First-principles data

- (11-20)-oriented MgCdZn2O4 surface [P3m1, trigonal], thickness t = 5.0 Å: PBE ionization energy 5.80 eV
- (11-20)-oriented InAlSb2 surface [R3m, rhombohedral], thickness t = 9.0 Å: PBEsol ionization energy 4.77 eV
- In3GaSe4 [Cm, monoclinic], 2D sheet, thickness 1 layer: HSE06@PBE (remark: doubtful) ionization energy 6.32 eV
- lanthanum copper oxyselenide (LaCuOSe) [P4/nmm, tetragonal], (100) facet, thickness t = 6.0 Å: r²SCAN ionization energy 3.30 eV
- 1T-HfSe2 [P-3m1], sheet, 3 layers: LDA ionization energy 5.55 eV
- In2SeS [P3m1], sheet, 2 layers: HSE06@PBE ionization energy 6.17 eV
- SnSiSSe3, 2D sheet: HSE03 (remark: doubtful) ionization energy 6.21 eV
- PtPdSe2Te2, 2D sheet: PBE (remark: doubtful) ionization energy 5.05 eV
- (001)-oriented α-cristobalite silicon dioxide surface [P41212, tetragonal], thickness t = 7.1 Å: LDA ionization energy 8.37 eV [experiment: SiO2 (amorphous): ionisation energy 9.4 eV]
- (010)-oriented MgCd2ZnTe4 surface [Cm, monoclinic], thickness t = 6.9 Å: PW91 ionization energy 5.41 eV
- corundum-type In2O3 [R-3c], (0001) surface, 14.8 Å film: PBE0@PBE ionization energy 7.91 eV [experiment: In2O3 (Ia-3): ionisation energy 8.15 eV]
- calcium bromide chloride (CaBrCl) [P2/m, monoclinic], (110) facet, thickness t = 14.2 Å: PBEsol ionization energy 6.95 eV
- MgZnO2 [R-3m], (11-20) surface, 6.0 Å film: PBEsol ionization energy 4.91 eV
- (110)-oriented RbNaF2 surface [P4/mmm, tetragonal], thickness t = 13.2 Å: LAK ionization energy 5.95 eV
- In3PAs2 [C2221], (110) surface, 5.7 Å film: TPSS ionization energy 4.71 eV
- (010)-oriented β-NaFeO2-type zinc germanium nitride surface, thickness t = 13.0 Å: PBEsol ionization energy 6.03 eV
- magnesium indium selenide (MgIn2Se4) [R-3m, rhombohedral], 2D sheet, thickness 1 layer: HSEsol ionization energy 5.96 eV
- (11-20)-oriented InGaPSb surface [P3m1, trigonal], thickness t = 8.4 Å: LDA ionization energy 5.19 eV
- (11-20)-oriented SnGeSTe surface [R3m, rhombohedral], thickness t = 6.2 Å: HSE06@PBE ionization energy 4.72 eV
- (110)-oriented MgCdO2 surface [P4/mmm, tetragonal], thickness t = 6.9 Å: PBE ionization energy 4.26 eV
- Sb2SSeTe [R3m], sheet, 2 layers: HSE06@PBE (remark: doubtful) ionization energy 5.17 eV
- rhombohedral bismuth iodide, 2D sheet, 3-layer-thick film: r2SCAN+D3(BJ) ionization energy 6.62 eV [experiment: BiI3 (R-3): ionisation energy 6 eV (film, ultraviolet photoelectron spectroscopy)]
- CdH2O2 [P-3m1, trigonal], 2D sheet, thickness 1 layer: rev-vdW-DF2 ionization energy 4.63 eV
- Ge2SiC [P3m1], (11-20) surface, 3.5 Å film: r²SCAN ionization energy 4.58 eV
- Mg2Br3Cl, sheet: HSE06@PBE ionization energy 7.53 eV
- (11-20)-oriented InAl2P2As surface [P3m1, trigonal], thickness t = 8.0 Å: PBE ionization energy 5.45 eV
- BiSbSeTe2, sheet: PBE ionization energy 5.20 eV
- (100)-oriented InAgTe2 surface [P-421m, tetragonal], thickness t = 7.3 Å: PBEsol ionization energy 5.00 eV
- (010)-oriented monoclinic yttrium niobate surface, thickness t = 16.4 Å: r2SCAN+D3(BJ)-ATM ionization energy 7.41 eV
- 6H-lead diiodide, 2D sheet, thickness 1 layer: PBE+D3(BJ) ionization energy 6.33 eV
- (11-20)-oriented In2Ga2AlAs5 surface [R3m, rhombohedral], thickness t = 8.3 Å: PBEsol ionization energy 5.04 eV
- Ga2AlAsSb2 [Imm2], (100) surface, 8.5 Å film: LAK ionization energy 4.85 eV